Calculated properties

Task: estimate the r2SCAN result for the (001) surface of Mn8Si2B3 (space group Pmmn).
Answer: r²SCAN adsorption energy of N -1.15 eV

Task: estimate the r2SCAN+rVV10 result for Na2InTi(PO4)3 (space group Cc, no. 9).
Answer: magnetic moment per atom 0.00 μB per atom

Q: What does the study of a defect (r2SCAN+rVV10, against HSE06's band edges) give for hydrogen at an interstitial site in CsPt2Se3 (space group R-3m, no. 166)?
A: The mid-gap defect formation energy in the most favourable chemical-potential limit is 1.40 eV and the ΔE_form(H_i, q = +1) at the VBM is 0.52 eV.

Task: estimate the r2SCAN result for Hf4AsN4Te (space group Pmmm, no. 47).
Answer: E_f -1.57 eV/atom

Task: estimate the r2SCAN result for beryllium aluminium oxide (space group Pnma, no. 62).
Answer: B0 237 GPa
In experiments on BeAl2O4 (Pnma), the bulk modulus is 240 GPa (single crystal, aggregate average of measured single-crystal elastic constants).

Task: estimate the r2SCAN+rVV10 result for CsBa4Sr2TiRu4O18 (space group P-3m1, no. 164).
Answer: B0 75 GPa

Q: What does r2SCAN give for sodium dihydrogen orthophosphate (space group P2_1/c, no. 14)?
A: The B0 is 36 GPa.

Q: What does r2SCAN give for the Ti2BN(10-13) surface (space group P-3m1, no. 164)?
A: The γ_surf is 1.95 J/m^2.

Q: What does HSE06 give for Bi2Sb2F15 (space group P1)?
A: The volume is 17.5 Å³/atom.

Q: What does r2SCAN+rVV10 give for NaTa3N4 (space group P6_3/mmc, no. 194)?
A: The mass density is 11.60 g/cm^3, the cohesive energy per atom is 6.79 eV/atom and the D(EF) is 0.534 per eV per atom.

Task: estimate the r2SCAN result for LaHf2NbN4 (space group P21/m).
Answer: B0 219 GPa

Q: What does r2SCAN give for the L21 Co2NbAl(111) surface?
A: The E_vac − EF is 4.55 eV.

Task: estimate the PBEsol result for NaLi5Zn6V5SbO24 (space group P1, no. 1).
Answer: mass density 3.56 g/cm^3

Task: estimate the G0W0 with spin-orbit coupling result for Aurivillius-phase strontium bismuth tantalum oxide (space group Cmc2_1, no. 36).
Answer: calculated band gap 4.17 eV
In the lab, SrBi2Ta2O9 (Cmc21) shows a band gap of 3.94 eV (photoconductivity).

Q: What does r2SCAN give for the Heusler YPd2Sn(331) surface?
A: The γ_surf is 1.19 J/m^2.

Task: estimate the r2SCAN+rVV10 result for YTa3W2MoS12 (space group P2_1/m, no. 11) (spin-restricted).
Answer: mass density 6.53 g/cm^3 and cohesive energy per atom 5.93 eV/atom

Q: What does r2SCAN+rVV10 give for the (0001) surface of GaGeTe (space group R-3m)?
A: The γ_surf is 0.13 J/m^2.

Q: What does DD-RSH-CAM, as a correction to r2SCAN give for the (0001) face of gurimite (barium orthovanadate)?
A: The IP (DD-RSH-CAM) is 6.45 eV and the DD-RSH-CAM electron affinity is -0.77 eV.

Q: What does r2SCAN give for Nb3Rh11Cu4 (space group Cmmm, no. 65)?
A: The volume is 13.8 Å³/atom.

Q: What does r2SCAN give for NaMgCd3InO6 (space group C2, no. 5)?
A: The E_f is -1.72 eV/atom.

Task: estimate the r2SCANh result for K2HgSe (space group Fm-3m, no. 225).
Answer: calculated band gap 2.66 eV

Task: estimate the r2SCAN result for Ce8BiTh3O24 (space group P3m1, no. 156).
Answer: mass density 8.05 g/cm^3 and E_compound − E_competing phases 34 meV atom⁻¹

Q: What does r2SCAN give for Pt6Al3Ge2Si (space group P2_1, no. 4)?
A: The E_f is -0.81 eV/atom.

Task: estimate the r2SCAN+U result for MgAl8V3O16 (space group P1).
Answer: maximum local magnetic moment 2.14 μB, net magnetization 0.00 T and FM stabilisation energy against the most favourable competing order -172 meV per magnetic atom

Q: What does r2SCAN give for Ga2CrS4 (space group I-4, no. 82)?
A: The mass density is 3.44 g/cm^3, the E_compound − E_competing phases is 118 meV atom⁻¹ and the cohesive energy per atom is 3.78 eV/atom.
As measured, Ga2CrS4 (spinel, Fd-3m) has a density of 4.31 g/cm³ (X-ray density).

Q: What does r2SCAN give for Sc4HfN3 (space group P6_3/mmc, no. 194)?
A: The mass density is 5.76 g/cm^3, the E_compound − E_competing phases is 53 meV atom⁻¹, the cohesive energy per atom is 6.20 eV/atom and the D(EF) is 0.38 per eV per atom.

Q: What does r2SCAN give for Sc4As3Te (space group Cmmm)?
A: The mass density is 5.10 g/cm^3, the E_compound − E_competing phases is 36 meV atom⁻¹, the cohesive energy per atom is 4.92 eV/atom and the D(EF) is 0.27 per eV per atom.

Q: What does r2SCAN+rVV10 give for NaTaN2 (space group Pna2_1, no. 33)?
A: The mass density is 6.29 g/cm^3, the E_compound − E_competing phases is 42 meV atom⁻¹ and the cohesive energy per atom is 5.89 eV/atom.

Q: What does r2SCAN give for Nd12ScMg45 (space group R-3m, no. 166)?
A: The mass density is 3.17 g/cm^3, the E_compound − E_competing phases is 33 meV atom⁻¹ and the D(EF) is 0.75 per eV per atom.

Q: What does PBEsol give for Ta4W18AsP (space group P4mm)?
A: The volume is 15.8 Å³/atom.

Q: What does r2SCAN give for CoPd (space group R-3m)?
A: The maximum local magnetic moment is 2.09 μB, the net magnetization is 1.00 T, the modulus of the electron spin polarization P(EF) is 68 % and the FM stabilisation energy against the most favourable competing order is 15 meV per magnetic atom.
In the lab, Co0.5Pd0.5 (alloy, Fm-3m) shows an ordered moment of 1.97 μB (for Co, magnetic diffuse neutron scattering). In the lab, CoPd (Fm-3m) shows a saturation moment per atom of 1.16 μB (extrapolated to 0 K and infinite field, magnetic induction).

Task: estimate the HSE06 result for TlSc(AsO4)2 (space group I-4m2, no. 119).
Answer: calculated band gap 3.66 eV